1. orthorhombic intermetallic PdCu in No. 59: PBEsol cell volume per atom 13.1 Å³/atom [expt.: PdCu (Pm-3m): volume 13.34 Å³/atom (diffraction)]
2. Zr4RhFe in I422: N12 cell volume per atom 18.8 Å³/atom
3. orthorhombic cesium lithium zirconium selenide (Cs2Li2ZrSe4) in No. 21: HSE06 cell volume per atom 32.6 Å³/atom
4. trigonal BiGeNaTe3 in No. 156, +1% uniaxial strain along [0001]: r2SCAN cell volume per atom 31.2 Å³/atom
5. NiAgCu2 in P2/m, +2% biaxial strain in the (100) plane: LDA cell volume per atom 12.3 Å³/atom
6. tetragonal intermetallic Co3Ga2Al in No. 123: SevenNet-0 (machine-learned potential) cell volume per atom 11.9 Å³/atom
7. tetragonal LaMnNP in No. 129, -1.5% biaxial strain in the (001) plane: LDA (remark: doubtful) cell volume per atom 13.8 Å³/atom
8. Mo3Si5C8 in P3m1: PBEsol cell volume per atom 11.2 Å³/atom
9. tetragonal BrCe2ClSe2 in No. 115, +2% uniaxial strain along [001]: PET-OMat-S (machine-learned potential) cell volume per atom 26.4 Å³/atom
10. Pb3Sn2HgS6 in C2/m: PBEsol0 cell volume per atom 24.5 Å³/atom
11. rhombohedral intermetallic Y4Zn3In in No. 166: PBEsol cell volume per atom 22.8 Å³/atom
12. cubic intermetallic VMnFeMg in No. 216: MACE-MPA-0 (machine-learned potential) cell volume per atom 13.1 Å³/atom